formula	symmetry	case	observed	theory	remark	result
Ba1 Cs1 F1 Te1	No. 129	-	-	r2SCAN meta-GGA	-	V/N 34.5 Å3/atom
NaLi2IrH6	P-3m1	-	-	HSE06 hybrid DFT	-	computed minimum direct band gap 4.737 eV
Ga3 Pd2	No. 194	same cell size and shape as Pd2Sn3	-	HSE06 hybrid DFT	-	computed electronic band gap 0.00 eV
CoZn6Pd	P4/mmm	-	-	PET-MAD-S 1.6 (machine-learned potential)	-	V/N 13.2 Å3/atom
Al5 Co4 Mo1	No. 123	(100) biaxial strain, ε = -3%	-	r2SCAN meta-GGA	-	c lattice constant 14.65 Å; calculated density 6.631 g/cc; mean NN distance 2.448 Å; minimum first-shell distance around Mo 2.720 Å; distance from Mo to its farthest first-shell neighbor 2.918 Å; strain perpendicular to the (100) plane 3.561 %
Co2 Pu1	No. 227	-	volume = 14.55 Å³/atom (diffraction)	GGA-PBEsol	doubtful	V/N 13.7 Å3/atom
S3 Se1 Sn2	No. 26	same cell size and shape as Pb2SeS3	-	DFT-LDA	-	D(E) averaged from about 0.4 eV below to about 0.4 eV above EF 0.103 states/eV per atom
Co5 W1	No. 189	-	-	MACE-MPA-0 (machine-learned potential)	-	V/N 11.4 Å3/atom
Mg3Cd2HgTe6	Cm	+3% uniaxial strain along [100]	-	r2SCAN meta-GGA	-	harmonic average of the effective mass of holes over crystal directions 0.366 m_0; strain energy 3.627 meV per atom; axial stress under uniaxial loading (tensile positive) 1.156 GPa
O3 Pb1 Sn1	No. 167	-	-	DFT-LDA	doubtful: it includes the strain energy of another functional's geometry	relative energy vs. the Fd-3m polymorph -105.6 meV per atom
La2Ir3RhGe4	P-4m2	at 20 GPa	-	MGGAC	doubtful	RI at 589 nm 2.876
Al1 B2 N2 P1	No. 156	-	-	OFR2	doubtful: it includes the strain energy of another functional's geometry	enthalpy of formation -0.70 eV per atom